First-principles data

Calculations on AlNi6Ti5 in Immm with r²SCAN yield a volume of 13.1 Å³/atom.

Calculations on CmPd3 in Pm-3m with HSE yield a calculated band gap of 0.00 eV.

When InAs (F-43m) is measured, the volume is 27.79 Å³/atom (diffraction). With LDA, we obtain for wurtzite indium(III) arsenide in P63mc a volume of 27.9 Å³/atom.

Calculations on MoAu2 in Immm with LDA (remark: doubtful: it includes the strain energy of another functional's geometry) yield an energy of formation of 0.30 eV/atom.

Calculations on S5SeZr3 in R3 with rMS-RPBEl yield a calculated band gap of 1.00 eV.

With optPBE-vdW, we obtain for AgCdCuY in F-43m an energy of formation of -0.26 eV/atom.

With HSE, we obtain for CdPbSe2 in P63mc a calculated band gap of 1.58 eV.

With HSE, we obtain for AsCl3H4Pb in R3 a calculated smallest direct gap of 2.697 eV.

Calculations on Al3Ti2W in Amm2 (+2.4% uniaxial deformation along [001], cell otherwise fixed) with GGA-PBEsol yield a density of states within about 0.2 eV of the Fermi level of 0.725 states/eV per atom, an energy relative to the unstrained cell of 5.371 meV/atom and a uniaxial stress, positive in tension of 4.784 GPa.

With TM, we obtain for NiPtO4 in P-3m1 (-3% uniaxial strain along [0001], other dimensions held) (remark: doubtful: the gap is so narrow that the bands may be inverted) a hole mass (harmonic mean over directions) of 2.254 m_e.

Calculations on CMo3 in Pnma with HSE yield a density of states within about 0.4 eV of the Fermi level of 0.391 states/eV per atom.

Calculations on MnNi6Cd in P4/mmm with SevenNet-l3i5 (machine-learned potential) yield a volume of 11.9 Å³/atom.